First-principles data

At the PET-OMAD-S (machine-learned potential) level, Pb4SnSTe4 (space group No. 139) (uniaxial strain ε = -0.8% along [001]) shows a volume per atom of 31.4 Å^3/atom.
According to DFT-r2SCAN, Mg2CdZnO4 (space group Cmmm) has a volume per atom of 10.5 Å^3/atom.
At the AM05 level, YSe2 (space group P4/nmm) shows a volume per atom of 22.5 Å^3/atom.
At the DFT-PBEsol level, PbSnTe2 (space group P4/mmm) shows a volume per atom of 32.1 Å^3/atom.
According to DFT-r2SCAN, Ir4ZnGa3 (space group R-3m) has a volume per atom of 13.7 Å^3/atom.
At the PET-OMat-S (machine-learned potential) level, Ag5In2Sn (space group No. 139) shows a volume per atom of 20.6 Å^3/atom.
At the rev-vdW-DF2 level, MgCuO2 (space group No. 107) shows a volume per atom of 13.4 Å^3/atom.
According to CHGNet 0.3.0 (machine-learned potential), CoNi5Cu4 (space group No. 123) (uniaxial strain ε = -0.8% along [100]) has a volume per atom of 11.1 Å^3/atom.
At the PET-OMat-S (machine-learned potential) level, IrCo2Cu2Al (space group No. 44) (at a pressure of 3 GPa) shows a volume per atom of 12.4 Å^3/atom.
At the DFT-r2SCAN level, RbYbSe2 (space group No. 166) (+0.5% equibiaxial strain in (0001)) (remark: doubtful: two programs disagree under PBEsol) shows a volume per atom of 29.8 Å^3/atom.
At the WC level, Ga2AsBi (space group No. 122) shows a volume per atom of 27.0 Å^3/atom.
At the DFT-r2SCAN level, NiRhAl2 (space group No. 44) shows a volume per atom of 13.1 Å^3/atom.
According to DFT (LDA), Nb2TiSiC4 (space group No. 156) has a volume per atom of 12.4 Å^3/atom.
At the DFT-PBEsol level, Pb4HgS5 (space group I4/mmm) shows a volume per atom of 24.8 Å^3/atom.
Experimentally, unstrained NiTi (P-3) has a volume of 13.66 Å³/atom (diffraction). At the DFT-r2SCAN level, R-phase NiTi (space group No. 147) (uniaxial strain ε = -0.5% along [0001]) shows a volume per atom of 13.3 Å^3/atom.
In experiments on FeNi (P4/mmm) at ambient pressure, the volume is 11.49 Å³/atom (diffraction). At the EAM (force field) level, tetrataenite (FeNi) (at a pressure of 8 GPa) shows a volume per atom of 10.1 Å^3/atom.
Measurements on YOCl (P4/nmm) find a volume of 16.75 Å³/atom (diffraction). At the HSE06+D3 level, rhombohedral yttrium oxychloride shows a volume per atom of 19.4 Å^3/atom.
According to DFT-r2SCAN, AgCu4NiIn2 (space group Pm) has a volume per atom of 14.4 Å^3/atom.
At the EAM (force field) level, FeCo10Ni (space group No. 25) (at a pressure of 15 GPa) shows a volume per atom of 10.4 Å^3/atom.
At the SevenNet-0 (machine-learned potential) level, HfSi6C3Ge4 (space group Cm) shows a volume per atom of 15.0 Å^3/atom.
According to r2SCAN+rVV10, NbWMoSe6 (space group No. 8) has a volume per atom of 21.0 Å^3/atom.
At the DFT-PBEsol level, MgGaF5 (space group C2/c) (-1.2% biaxial strain in the (100) plane) shows a volume per atom of 11.7 Å^3/atom.
At the EAM (force field) level, μ-Ta7Co6 (at a pressure of 6 GPa) shows a volume per atom of 14.1 Å^3/atom.
According to PET-OMat-S (machine-learned potential), TiTaCr2C4 (space group No. 166) has a volume per atom of 9.7 Å^3/atom.
At the PET-OMAD-S (machine-learned potential) level, CdPb3Zn4Se8 (space group No. 156) shows a volume per atom of 27.9 Å^3/atom.
At the SevenNet-l3i5 (machine-learned potential) level, HfNb3Co8Al4 (space group No. 221) shows a volume per atom of 13.4 Å^3/atom.
At the DFT-PBEsol level, HfZr2SiC4 (space group P3m1) (at 2.5 GPa) shows a volume per atom of 14.3 Å^3/atom.
According to rev-vdW-DF2, HfTa2S2Se4 (space group P3m1) has a volume per atom of 22.6 Å^3/atom.
At the MACE-MPA-0 (machine-learned potential) level, AlB4N5 (space group No. 44) shows a volume per atom of 6.8 Å^3/atom.
At the DFT-HSE06 level, La3Cu2Sn4 (space group No. 12) (-1% equibiaxial strain in (100)) shows a volume per atom of 26.2 Å^3/atom.
According to DFT-PBEsol, Ta4Ir5P5 (space group I-4) has a volume per atom of 17.6 Å^3/atom.
At the SOGGA11 level, Sc3ZrPd2 (space group No. 123) shows a volume per atom of 20.6 Å^3/atom.